First-principles data

At the LAK level, CrFeB8 in P2/m shows an average DOS within approximately ±0.2 eV of the Fermi level of 0.091 states/eV per atom.

At the PW91 level, PtCoO2 in R-3m, No. 166 shows a calculated band gap E_g of 0.00 eV. Experimentally, it has a band gap of 0 eV (delafossite 3R, metallic, no gap).

According to DFT (LDA), an atomically thin sheet of niobium disulfide (NbS2) has an average DOS within approximately ±0.2 eV of the Fermi level of 0.614 states/eV per atom.

According to MACE-MPA-0 (machine-learned potential), CrNbCSi in R3m, No. 160 has a formation energy from the elements of -0.28 eV per atom.

According to PW91, CuPdNiIn in F-43m, No. 216 has an average DOS within approximately ±0.2 eV of the Fermi level of 0.536 states/eV per atom and a mean carrier speed at the Fermi energy of 6.022 10⁵ m/s.

According to rev-vdW-DF2, BaSn3O4 in Cm has a formation energy from the elements of -1.66 eV per atom.

According to DFT-PBEsol, Ni4N in Pm-3m (+0.5% biaxial strain in the (110) plane) has a crystal density of 8.273 g/cc, a mean nearest-neighbor separation of 1.989 Å, a minimum distance from Ni to its nearest neighbors of 1.838 Å, a maximum distance from Ni to its first-shell neighbors of 2.613 Å and a strain perpendicular to the (110) plane of -0.572 %.

According to EAM (force field), Mo in Fm-3m (remark: doubtful: the cell is unstable against strain in DFT) has a bulk modulus B of 134 GPa. Experiment gives Mo (Im-3m) a bulk modulus of 272.5 GPa (300 K).